Calculated properties

When NbSe₂Br₂ (C2/m) is calculated with hybrid DFT (HSE06), the computed least direct gap is 1.84 eV.

When SnMgSrTe₄ (I222) is calculated with hybrid DFT (HSE06), the computed least direct gap is 1.54 eV.

Experimentally, LiMnO2 (Pmmn) has a formation enthalpy of -839.4 kJ/mol, or -2.175 eV/atom (powder, 300 K). We ran r2SCAN+U on LiMnO2 (C2/c) and found that its energy of formation is -2.14 eV per atom.

We ran DFT (r2SCAN) on PbAlB2O5F (Pmn21) and found that its net moment is 0.00 μB per atom.

When potassium calcium carbonate fluoride (KCa(CO₃)F) (P6̄m2) is calculated with hybrid DFT (HSE06), the computed least direct gap is 6.17 eV.

We ran HSEsol on AlRb₂S₂I (Cmmm) and found that its energy of formation is -1.47 eV per atom.

When VCrAlLiO₇ (C2) is calculated with DFT (r2SCAN), the density is 3.36 g/cm³ and the cohesive energy is 5.50 eV/atom.

We ran r2SCAN+U on MnSiF6 (Pnn2) and found that its energy of formation is -3.26 eV per atom.

When Ba6Cr5SiO16 (R3) is calculated with hybrid DFT (HSE06), the net moment is 0.00 μB per atom.

When NiZrB₄ (P6̄2m) is calculated with DFT-PBE, the net moment is 0.00 μB per atom.

When InMg₃Er₄ (Im3̄m) (nonmagnetic calculation) is calculated with DFT-PBE, the volume is 26.4 Å³ per atom.

When S₂O₃Br₂Cl₂ (P1̄) is calculated with r2SCAN+D4, the volume is 24.3 Å³ per atom.

When BiLu₂CsSe₆ (Cm) is calculated with HSE06+D3, the net moment is 0.00 μB per atom.

We ran r2SCAN+rVV10 on RbMnCrTe2 (I-4m2) and found that its density is 5.09 g/cm³, its energy above competing phases is 16 meV/atom and its cohesive energy is 3.36 eV/atom.

Experimentally, FePd (CuAuI type, P4/mmm) has an ordered moment of 2.85 μB (for Fe). Experimentally, FePd (L1_0, P4/mmm) has a saturation magnetisation of 1.382 T (298 K). We ran DFT (r2SCAN) on iron palladium (FePd) (Fd3̄m) and found that its largest atomic moment is 3.20 μB, its magnetisation is 1.43 T, its size of the spin polarisation at Fermi level is 63 % and its lead of parallel spins over the best other order is 88 meV per magnetic atom.

When K3Mn2OsH9 (P63/mmc) is calculated with r2SCAN+rVV10, the volume is 11.6 Å³ per atom.